Formula  Space group  System  experiment  Theory  Remark  Calculated band gap [eV]
K2CrO4  Pnma  -  -  DFT (PBE)  -  2.97
α-Bi2O2(SeO3)  -  -  -  HSE06, corrected for spin-orbit coupling  -  3.78
chalcopyrite AgFeSe2  I-42d  on the r2SCAN structure  band gap 0.23 eV (chalcopyrite)  G0W0 from r2SCAN+U  -  1.70
cubic BSb  -  -  -  r2SCAN+rVV10  -  0.81
Mn15Si26  I-42d  on the r2SCAN structure  band gap 0.7 eV (single crystal, thermal gap, extrapolated to 0 K, corrected for MnSi precipitates, resistivity vs temperature)  HISS  -  0.00
K3CdB5O10  P21/c  on the r2SCAN structure  -  G0W0 from r2SCAN  -  7.11
orthorhombic Nd2Te3  Pnma  geometry optimized at the r²SCAN+rVV10 level  Nd2Te3 (phase not stated): band gap 0.8 eV  hybrid DFT (HSE06)  4f levels left out  0.32
Th2S3  Pnma  -  -  vdW-DF2  -  0.00
tetragonal KAg2SbS4  I-42m  geometry optimized at the r²SCAN+rVV10 level  -  mBJ  -  1.14
monoclinic KSb  P2_1/c  geometry optimized at the r²SCAN+rVV10 level  band gap 0.9 eV  PBEsol with ACBN0's U's  with no U on a p shell  0.66
orthorhombic CsOH  Cmc2_1  -  -  DFT (r2SCAN)  -  4.52
cubic AlV4S8  F-43m  -  -  hybrid DFT (HSE06)  -  1.39
α-CuInSe2  -  -  band gap 1.04 eV (chalcopyrite, 300 K)  DFT (PBE)  -  0.00
foordite SnNb2O6  -  -  optical gap 2.3 eV (powder, diffuse reflectance)  DFT (r2SCAN)  -  1.91
skutterudite RhSb3  -  -  -  DFT (PBE)  -  0.00
triclinic Cs2In2(Te4O10)(TeO3)2  P-1  at the r2SCAN geometry  -  hybrid DFT (HSE06)  -  4.36
cubic BaZrO3  Pm-3m  at the r2SCAN geometry  band gap 5.3 eV (cubic perovskite)  G0W0 from r2SCAN, plus r2SCAN's shift by spin-orbit coupling  -  5.13
hexagonal LaBr3  -  -  band gap 5.9 eV  r2SCAN0  -  5.67
stannite-type Cu2ZnGeSe4  -  -  Cu2ZnGeSe4 (tetragonal): band gap 1.63 eV  SCAN  -  0.00
orthorhombic Cs2CrO4  Pnma  -  -  r2SCANh  -  4.42
titanite-type CaSi2O5  C2/c  -  -  hybrid DFT (HSE06)  -  6.94
CeRu4P12  Im-3  on the r2SCAN structure  optical gap 0.2 eV (filled skutterudite, optical)  LC-ωPBE  -  3.42
alpha-Cr2O3  -  geometry: r2SCAN+U  band gap 3.5 eV (eskolaite)  LC-ωPBE  -  10.18
Rb2Zn3(SeO3)4  P21/c  on the r2SCAN structure  -  r2SCAN0  -  6.63